{"formula": "cubic Hf3VN", "sg": "Pm-3m", "xc": "PET-OMat-S (machine-learned potential)", "bulk modulus [GPa]": 156}
{"formula": "monoclinic ZrAl6", "sg": "C2/m", "case": "with the lattice vectors of TiAl6", "xc": "PET-OMAD-S (machine-learned potential)", "bulk modulus [GPa]": 105}
{"formula": "C4H20B4Cl2N2O6", "sg": "P-1", "case": "at 3 GPa", "xc": "r2SCAN+D3(BJ)", "bulk modulus [GPa]": 33}
{"formula": "tetragonal Al4NPAs2", "sg": "P-4m2", "xc": "r²SCAN", "bulk modulus [GPa]": 98}
{"formula": "rhombohedral CoIn2GeO6", "sg": "R3", "xc": "CHGNet 0.3.0 (machine-learned potential)", "bulk modulus [GPa]": 86}
{"formula": "γ-CuCl", "xc": "r²SCAN", "bulk modulus [GPa]": 57, "measured": "bulk modulus 38.1 GPa (powder, high-pressure neutron diffraction)"}
{"formula": "tetragonal Co3Al4", "sg": "I4/mmm", "xc": "r²SCAN", "bulk modulus [GPa]": 147}
{"formula": "trigonal CsZnInCl6", "sg": "P312", "xc": "PBEsol+D3", "bulk modulus [GPa]": 20}
{"formula": "monoclinic C2H8CdI2N4Se2", "sg": "P2_1/c", "xc": "SevenNet-l3i5+D3(BJ) (machine-learned potential)", "bulk modulus [GPa]": 10}
{"formula": "rhombohedral AlBSb2", "sg": "R3m", "xc": "GGA-PBEsol", "bulk modulus [GPa]": 68}
{"formula": "orthorhombic Be3ZnTe3S", "sg": "Imm2", "case": "ordering with Cm symmetry, 42% of pairs unlike", "xc": "PET-OMAD-S+D3(BJ) (machine-learned potential)", "bulk modulus [GPa]": 67}
{"formula": "InAlTe2", "sg": "Pnma", "xc": "GGA-PBEsol", "bulk modulus [GPa]": 20}
{"formula": "CoPt4Fe3", "sg": "I4/mmm", "xc": "r²SCAN", "remark": "not the ground state", "bulk modulus [GPa]": 215}
{"formula": "hexagonal Nb6FeSb2", "sg": "P-62m", "xc": "GGA-PBEsol", "bulk modulus [GPa]": 182}
{"formula": "rhombohedral Mo2GaC", "sg": "R3m", "xc": "PET-OMAD-S (machine-learned potential)", "bulk modulus [GPa]": 179}
{"formula": "rhombohedral LuAuO2", "sg": "R-3m", "xc": "GGA-PBEsol", "bulk modulus [GPa]": 133}
{"formula": "monoclinic In2AlPAs2", "sg": "Pm", "xc": "PET-OMAD-S (machine-learned potential)", "bulk modulus [GPa]": 62}
{"formula": "tetragonal SnTe2", "sg": "I4/mcm", "case": "with the lattice vectors of PbTe2", "xc": "LDA", "bulk modulus [GPa]": 39}
{"formula": "InGa4As3P2", "sg": "R3m", "xc": "PET-OMat-S (machine-learned potential)", "bulk modulus [GPa]": 62}
{"formula": "tetragonal Hf5Pt4Au", "sg": "P4/mmm", "xc": "PET-OMat-S (machine-learned potential)", "bulk modulus [GPa]": 171}
{"formula": "CuCoSnTe4", "sg": "Imma", "xc": "PET-OMat-S (machine-learned potential)", "bulk modulus [GPa]": 55}
{"formula": "Mg2ZnSb2", "sg": "P3m1", "xc": "r²SCAN", "bulk modulus [GPa]": 49}
{"formula": "orthorhombic YAsS", "sg": "Pnma", "xc": "r²SCAN", "bulk modulus [GPa]": 87}
{"formula": "rhombohedral CdInAsTe", "sg": "R3m", "xc": "GGA-PBEsol", "bulk modulus [GPa]": 47}